Computed values

At the ωB97X-D3(BJ) level, gaseous GaCl2(NHtBu)⁺ (doublet, cation of: (tert-butylamido)dichlorogallium) (remark: the ion is at best metastable) shows a Hirshfeld charge on the Ga atom of 0.61 e, a Hirshfeld charge on each Cl atom of -0.10 e, a Hirshfeld charge on the tert-butylamido ligand of 0.58 e, a Hirshfeld spin population on the Ga atom of 0.03, a Hirshfeld spin population on each Cl atom of 0.01 and a Hirshfeld spin population on the tert-butylamido ligand of 0.95.
At the rev-vdW-DF2//r2SCAN+rVV10 level, the reaction Mg* + pyridine(g) → Mg(py)* (py = pyridine) at a top Mg atom (originally bonded to 5 F) on MgF2(110) (1.58 nm² cell) (remark: not checked against measurements) shows a reaction energy of the ligand's uptake of -1.36 eV.
According to HSE06 (partly with r2SCAN force constants) + T-matrix and Boltzmann transport, an interstitial Fe atom in beta-Ga2O3 (defect conc. 1E20/cm3, q = +1, 3 unpaired e⁻, excl. free-carrier scattering) (remark: the same calculation in r2SCAN missed its lab check on dopants that give free carriers; the defect's scattering is probably a little low; leaves out scattering by the defect's spin or reorientation; rough, as an atom is too loosely held to be harmonic) has a mean phonon-defect scattering rate from the force-constant change alone (1.5 THz) of 2.7 ns⁻¹, a mean phonon-defect scattering rate from the force-constant change alone (2 THz) of 24 ns⁻¹, a mean phonon-defect scattering rate from the force-constant change alone (3 THz) of 93 ns⁻¹, a mean phonon-defect scattering rate from the force-constant change alone (4 THz) of 93 ns⁻¹ and a mean phonon-defect scattering rate from the force-constant change alone (6 THz) of 100 ns⁻¹.
At the r2SCAN on r2SCAN+rVV10 geometries level, an O vacancy at the 180° domain wall on (100) in polar orthorhombic (Pca2₁) HfO2 (with the tetragonal pattern reversed and the polar layers in register, charge +2, defect at (0.25, 0.75, 0.25) of the non-polar parent's cell, 3-fold O site, one defect per 51 Å² of wall) (remark: not checked against measurements; uncorrected for its images' field, which can attract the wall) shows a size of its energy difference between the two domains of 0.001 eV.
According to RPBE, the vacancy-mediated jump of one Ga solute atom into an adjacent vacant Mo site in Mo [Im-3m] (jump vector (0.5, 0.5, 0.5) in fractional coordinates, jump length 2.73 Å) (remark: not checked against measurements) has an energy barrier of 0.33 eV.
According to HSE06 (relaxed in HSE06), N on O's site in amorphous InGaZnO4 of low density (5.53 g/cm³) (at an O site originally bonded to Zn at 1.82 Å, Ga at 1.90 Å, In at 2.21 Å, In at 2.49 Å) (remark: a learned potential made the glass; not checked against measurements, and a related check on crystals missed; the RPA puts such levels lower in energy; one site in one model) has a transition level below conduction band (+1/-1) of 1.52 eV.
According to RPBE, Sn at the coincidence-site interface formed by Cu(111) and 3C-SiC(-1-1-1) with C termination (1 solute per 0.72 nm², 13:9 surface unit cell match, twist angle 13.9°, SiC strain -1.4% and -1.4%) (remark: the same calculation in r2SCAN missed its lab check; an idealized interface, with no sites tried inside the SiC) has a Rice-Wang change in the work of separation per solute atom (negative if embrittling) (solute on the Cu fracture surface) of -0.87 eV.
At the ωB97X-D3(BJ) level, gaseous Se(OMe)2 (name: dimethoxoselenium) shows a zero-point energy of 2.312 eV.
At the RPBE-D3//r2SCAN+rVV10 level, adsorbed SiCl4 on the Si0.5Ge0.5(100)-2×1 surface with singly Cl-terminated dimers (one Cl per dimer atom) (non-dissociative adsorption, θ = 0.82 nm⁻²) (remark: not checked against measurements; one random arrangement of the alloy) shows an adsorption energy (negative if bound) of -0.26 eV.
At the scalar-relativistic LDA level, an isolated pair of neutral S and Ba atoms (lowest electronic state found, relative to the separate atoms) (remark: not checked against measurements) shows an interaction energy (0.25 Å apart) of 9202.8 eV, an interaction energy (0.3 Å apart) of 6094.1 eV, an interaction energy (0.35 Å apart) of 4101.2 eV, an interaction energy (0.4 Å apart) of 2870.1 eV, an interaction energy (0.45 Å apart) of 2083.8 eV and an interaction energy (0.5 Å apart) of 1560.3 eV.
According to r2SCAN molecular dynamics, the recoil ejection of SiCl3 from the surface of Si(111) surface capped with one H per outermost atom and then modified by adding HCl at an areal density of 3.5 nm⁻² (1.15 nm² cell, 0 K, one simulation of a 3.779 eV kick along the outward normal to the whole SiCl3 unit, which is anchored by 1 Si-Si bond and whose Si sits 1.10 Å below the top atom) has a force pulling the SiCl3 back (at 22.79 fs) of 1.85 eV/Å, a force pulling the SiCl3 back (at 49.19 fs) of 2.05 eV/Å, a force pulling the SiCl3 back (at 82.19 fs) of 2.01 eV/Å and a force pulling the SiCl3 back (at 137.19 fs) of 1.39 eV/Å.
At the HSE06 (partly with r2SCAN force constants) + T-matrix and Boltzmann transport level, substitutional H on the N site in β-Si3N4 (threefold-axis N site (2c), charge state 0, off-site H configuration, defect density 1 × 10^20 cm^-3, isotropic average) (remark: the same calculation in r2SCAN missed its lab check; this method makes the pure crystal's conductivity far too high; a defect's relative effect may be much too large; rough, as an atom is too loosely held to be harmonic) shows a reduction of the lattice thermal conductivity at 300 K of 61 %.
According to HSE06 on r2SCAN geometries, the 28 In atoms in amorphous In-Ga-Zn oxide (In:Ga:Zn = 2:2:1) (defect-free, quenched sample 8) (remark: such values missed their lab check, which had only other elements; a learned potential made the glass) has a mean size of the quadrupole coupling C_Q of ¹¹⁵In (over all) of 213 MHz, a mean size of the quadrupole coupling C_Q of ¹¹⁵In (over the 10 bonded to 5 O) of 210 MHz and a mean size of the quadrupole coupling C_Q of ¹¹⁵In (over the 17 bonded to 6 O) of 205 MHz.
According to binary-encounter-Bethe (BEB) theory on Hartree-Fock orbitals with an ωB97M-V threshold, gaseous InPhCl2 (name: dichloro(phenyl)indium) (remark: not checked against measurements) has a peak total electron-impact ionization cross section of 21.5 Å² and an electron energy at the peak of the ionization cross section of 74 eV.
According to DFT-LDA, a perovskite superlattice with SrTiO3 and BaZrO3 layered parallel to the (001) plane (2 and 2 cation planes in turn, stress-free, space group Pc, pseudocubic axes a ≤ b, single domain at 0 K and fixed strain) (remark: the same calculation in r2SCAN+rVV10 missed its lab check; the cell is polar, so this may be a frozen ferroelectric's response; omits the quantum motion that keeps real SrTiO3 non-polar) has a permittivity between fields of ±1 MV/cm (normal to the layers) of 49.3, a polarization induced by 1 MV/cm (normal to the layers, in the stiffer sense) of 4.18 μC/cm², an energy density stored at 1 MV/cm (normal to the layers, in the stiffer sense) of 2.07 J/cm³, a polarization induced by 1 MV/cm (normal to the layers, in the softer sense) of 4.37 μC/cm² and an energy density stored at 1 MV/cm (normal to the layers, in the softer sense) of 2.19 J/cm³.
According to ωB97M-V//ωB97X-D3(BJ), the gas-phase dissociation Al(SiMe3)Cl2⁻ → Al(SiMe3)Cl + Cl⁻ (remark: not checked against measurements) has a dissociation energy at 0 K of 2.37 eV.
According to r2SCAN meta-GGA, the F_O defect in a-In-Zn-O (In/Zn = 2/1) (charge -1, as a fluoride ion, with two electrons trapped near it, with F bonded to In at 2.21 Å, In at 2.34 Å, In at 2.40 Å, In at 2.46 Å) (remark: a learned potential made the glass; in a larger cell the conduction band may take its electrons) has a highest harmonic wavenumber of the defect's atoms, with the host held of 357 cm-1 and a Bader charge of that F of -0.82 e.
According to r2SCAN+rVV10, an unsupported 12-cation-layer ZrO2 (-101) slab cleaved from the monoclinic P21/c phase (clean surface) (remark: not checked against measurements) has a spacing between cation layers 1 and 2 (counted from the surface, mean of both faces) of 1.739 Å, a spacing between cation layers 2 and 3 (counted from the surface, mean of both faces) of 1.863 Å, a spacing between cation layers 3 and 4 (counted from the surface, mean of both faces) of 2.018 Å, a spacing between cation layers 4 and 5 (counted from the surface, mean of both faces) of 1.947 Å, a spacing between cation layers 5 and 6 (counted from the surface, mean of both faces) of 1.972 Å and a spacing between cation layers 6 and 7 (counted from the surface, mean of both faces) of 1.984 Å.
At the rev-vdW-DF2 level, SiCl3N(CH3)2* dissociation to SiCl2N(CH3)2* + Cl* on Si-terminated RhSi(011), a MnP-type structure indexed with b < a < c (remark: not checked against measurements) shows a reaction energy (each species adsorbed separately) of -1.62 eV.
According to r2SCAN ΔSCF on r2SCAN+rVV10 geometries, an I atom (in HfI2; bonded to Hf; one of 2 alike) of the adsorbed product of the step O-H* + O-HfI3* → (O)2HfI2* + HI (earlier: HfI4 binds at O-H and loses I as HI) on am-SiO2 with a surface OH concentration of 4.1 per nm² (surface concentration Γ = 0.69 nm⁻²) (remark: its lab check passed, but had no case like this; one small patch, and a learned potential made the glass; the surface is metastable, as it has a lower form; the product may have lower forms) has a core-level I 3d5/2 binding energy (from the vacuum level of the adsorbate-free surface, calibrated to one measured line) of 625.83 eV.
According to HSE06 hybrid DFT, O-vacancy defect near the interface of an amorphous Al2O3 film on amorphous InGa3Zn2O8 (site in the amorphous Al2O3 film, 4.0 Å off interface 2, CN = 3 (Al)) (remark: one site in one model) has a net spin moment (charge state 0) of 0.00 μB and a shortest distance across the vacancy, Al-Al (charge state 0) of 2.66 Å.
According to DFT-LDA, zinc blende Al0.75Sc0.25N with Lu on 12.5% of the cation sites (stress-free, one quasi-random Al30Sc12Lu6N48 cell) (remark: not checked against measurements) has an energy relative to the wurtzite phase of 120.5 meV per formula unit.
According to r2SCAN+rVV10, perovskite SrTiO3 with 1 Al for Ti and 1 F for O in 8 formula units (lowest arrangement found, stress-free, space group P1, pseudocubic axes a ≤ b ≤ c) (remark: not checked against measurements; its symmetry isn't settled) has a lattice constant a of 3.874 Å, a lattice constant b of 3.874 Å, a lattice constant c of 3.909 Å, a volume per formula unit of 58.66 Å³ and a mean bond angle at the anions that join octahedra of 174.9 degrees.
According to TASK, interstitial H near the amorphous-SiO2-on-amorphous-InGaZnO4 interface (model 2) (within amorphous SiO2, 0.9 Å off interface 2, attached to 1 O in charge state q = +1, to 1 Zn in charge state q = -1) (remark: one site in one model; its depth differs with its charge; the same calculation in HSE06 missed its lab check) has an effective correlation energy U (charge 0) of -3.78 eV.
According to HISS, substitutional Au on the In site in cubic InP [F-43m] (spin state with total moment 2 μB for defect charge 0 and 1 μB for defect charge -1) (remark: the spin is unsure; this method missed its lab check) has a transition level above valence band (0/-1) of 0.58 eV and a transition level below conduction band (0/-1) of 1.15 eV.
According to HSE06-D3(BJ)//r2SCAN+rVV10, the reaction CH3(g) + H* → CH4(g) (abstraction by a radical) at a surface N adatom on H-covered GaN(0001)-2×2 with N adatoms (1.05 nm² cell) (remark: r2SCAN+rVV10 missed its lab check on barriers; a higher saddle may lie on the way; an electron probably moves on adsorption; the barrier may be largely the molecule's release from another site; the surface has already gained unpaired spins) has an activation barrier (from the adsorbed state) of 1.43 eV.
At the r2SCAN+rVV10 level, the P21/c monoclinic phase of HfO2 with Mg dopants on 6.25% of cation sites and Ta co-dopants on 12.5% (fully relaxed Hf26Ta4Mg2O64 supercell, one special quasi-random structure) shows a mean Born effective charge of Ta of 6.08 e, a mean Born effective charge of Hf of 5.15 e, a mean Born effective charge of Mg of 2.40 e and a mean Born effective charge of O of -2.55 e.
At the HSE06 on r2SCAN+rVV10 geometries level, P42/nmc-phase ZrO2 whose cation sites are 9.38% Sr and whose O sites are 4.69% vacant, the vacancies compensating the dopant (fully relaxed Zr29Sr3O61 supercell, one special quasi-random structure) (remark: the same calculation in r2SCAN+rVV10 missed its lab check; the tetragonal cell is distorted, and is tetragonal only on average; nearer to cubic than to tetragonal) shows an energy relative to the polar Pca21 phase of -69.3 meV per formula unit.
According to r2SCAN meta-GGA, Ni2ZrSi2 [I4/mmm] has a lattice constant a of 3.749 Å and a lattice constant c of 9.648 Å. Measurements on it find a = 3.75, c = 9.68 Å (diffraction).
According to r2SCAN meta-GGA, F at the (10-12)[1-210] symmetric tilt grain boundary of hcp Ru (lowest-energy site, one solute atom per 0.69 nm²) has a shortest F-Ru distance from the solute of 2.14 Å, a Bader charge of the F solute of -0.70 e and a Voronoi volume of the F solute of 12.9 Å³.
At the DFT-LDA level, a 5-layer stack of WS2 in AbA BcB AbA BaB CbC stacking (stacking written from the bottom layer up, anion sites capitalized) (remark: not checked against measurements) shows a mean electrostatic potential at layer 2's atoms minus layer 1's (from the bottom) of -65.6 mV, a mean electrostatic potential at layer 3's atoms minus layer 2's (from the bottom) of 76.4 mV, a mean electrostatic potential at layer 4's atoms minus layer 3's (from the bottom) of 0.9 mV and a mean electrostatic potential at layer 5's atoms minus layer 4's (from the bottom) of 66.6 mV.
At the optB88-vdW//rev-vdW-DF2 level, CH3CH2CH3* → CH3CHCH3* + H* on the Si-terminated tetragonal WSi2(112) surface (remark: the same calculation in rev-vdW-DF2 missed its lab check) shows an activation barrier from the adsorbed reactant of 1.46 eV and an energy of the transition state relative to the gas-phase reactant of 1.07 eV.